| Compound | Symmetry | System | Theory | Remark | Result | lab value |
|---|---|---|---|---|---|---|
| GaBiTe2 | R-3m | - | r2SCAN | doubtful: the gap is so narrow that the bands may be inverted | harmonic average of the effective mass of holes over crystal directions 0.054 mₑ | - |
| Pd2Au2In3Sn | Pmm2 | on the lattice of Ni2Au2In3Sn | PBEsol | - | density of states N(E) averaged over approximately E_F ± 0.2 eV 0.325 states/eV per atom | - |
| C4Cl3CoO4Pb | R3 | - | r2SCAN+D3(BJ) | - | theoretical smallest valence-to-conduction band gap at the same k-point 2.164 eV | - |
| Nb2Ta4Mo3 | P-3m1 | on the lattice of Nb2W4Mo3 | MS-B86bl | - | density of states N(E) averaged over approximately E_F ± 0.2 eV 0.838 states/eV per atom | - |
| VCd3 | Pm-3m | -1.5% uniaxial strain along [110] | BEEF-vdW | not the ground state | atomic volume 21 Å^3/atom | - |
| Ca2Sr2SiGe | P-4m2 | at 3 GPa | r2SCAN | - | atomic volume 32 Å^3/atom | - |
| CaBi2NbO6 | R3 | - | SevenNet-l3i5 (machine-learned potential) | - | atomic volume 15 Å^3/atom | - |
| Ba3In2O6 | I4/mmm | - | optB88-vdW | - | harmonic average of the effective mass of holes over crystal directions 1.003 mₑ | - |
| CdSnO3 | R-3c | +2% biaxial strain in the (0001) plane, other dimensions held | DD-r2SCANH | - | theoretical smallest valence-to-conduction band gap at the same k-point 2.543 eV; median optical transition energy 9.708 eV | unstrained CdSnO3 (Pnma): optical gap 3.0 eV (at an unstated temperature) |
| In2CoAu3Sn3 | P3m1 | - | PBEsol | not the ground state | density of states N(E) averaged over approximately E_F ± 0.2 eV 0.767 states/eV per atom; spin polarisation near the Fermi level -56.58 %; largest atomic spin magnetic moment 1.605 μ_B | - |
| Cd7Se5Te2 | R3m | - | HSE06 | - | theoretical E_gap 1.0 eV | - |
| Ti6CoCu | I4/mmm | - | r2SCAN+rVV10 | - | density of states N(E) averaged over approximately E_F ± 0.2 eV 0.935 states/eV per atom | - |
| Ga2As2Se3Te3 | P2/m | - | LDA | - | density of states N(E) averaged over approximately E_F ± 0.2 eV 0.309 states/eV per atom | - |
| LuPt3Ge | P4mm | - | optB88-vdW | - | atomic volume 19 Å^3/atom | - |
| Sr2CoVO6 | Fm-3m | - | LDA | - | lowest zone-centre optic mode frequency (negative when imaginary) 98.27 1/cm | - |
| TiVPtS6 | Cm | - | LDA | - | theoretical E_gap 0.0 eV | - |